SCAN+rVV10 gives SiGe (space group P-6m2) (+3.6% [0001]/[11-20] shear strain) a ΔE vs. the undeformed cell of 4.502 meV atom⁻¹ and a tangential stress of 1.950 GPa. PET-OMat-S+D3(BJ) (machine-learned potential) predicts that NaMg3ZnPAs2 (space group Pmm2) has an average volume per atom of 21.5 Å³/atom. PET-OMAD-S (machine-learned potential) predicts that InAl2N3 (space group Cmc2_1) has a G_Hill of 90.91 GPa, a VRH-averaged elastic modulus E of 232.1 GPa, a Poisson's ratio (Voigt–Reuss–Hill average) of 0.276, a Vickers hardness (empirical model) of 13.73 GPa, a speed of sound (longitudinal, polycrystalline) of 7.747 km/s and a transverse elastic wave velocity in the polycrystal of 4.306 km/s. GGA-PBEsol gives Be3HgTe4 (space group P-43m) (+3% equibiaxial strain in (110)) (remark: without LO-TO splitting) a highest-frequency Γ mode without LO–TO splitting of 463 cm⁻¹. GGA-PBEsol predicts that CsRbNa2Ti2O6 (space group Amm2) (+1.2% uniaxial strain along [100]) has a lowest q = 0 optical phonon frequency ν_opt (minus sign if imaginary) of 31.24 cm⁻¹, an orientationally averaged electronic relative permittivity εr,∞ of 3.556 and a zero-frequency electronic refractive index (directional average) of 1.886. r2SCAN+rVV10 gives TiSnS4 (space group P3m1) (-3% biaxial strain in the (0001) plane) an average volume per atom of 20.5 Å³/atom. r2SCAN+D3(BJ) predicts that β-vanadium pentoxide (remark: without LO-TO splitting) has a highest-frequency Γ mode without LO–TO splitting of 1103 cm⁻¹. In the lab, it shows a highest zone-centre phonon of 1017 cm⁻¹ (powder, Raman spectroscopy). HISS gives TiGaSi (space group Cmcm) (at 3 GPa) a computed bandgap energy of 0.00 eV. PET-OMat-S (machine-learned potential) gives HgSc2SeTe3 (space group P1) a G_Hill of 6.43 GPa, a VRH-averaged elastic modulus E of 16.95 GPa, a Poisson's ratio (Voigt–Reuss–Hill average) of 0.318, a speed of sound (longitudinal, polycrystalline) of 2.213 km/s, a transverse elastic wave velocity in the polycrystal of 1.143 km/s and a θD from elastic constants of 115.1 K. r2SCAN+SOC gives AgInSTe (space group Cc) a directional harmonic mean hole mass ⟨1/mh*⟩⁻¹ of 0.210 m₀. r2SCAN meta-GGA gives rock salt chromium monocarbide (-0.8% equibiaxial strain in (110)) an average volume per atom of 8.8 Å³/atom. HSE06 hybrid DFT gives CaBiS2Cl (space group C2/m) a transverse elastic wave velocity in the polycrystal of 1.938 km/s and a θD from elastic constants of 213.5 K.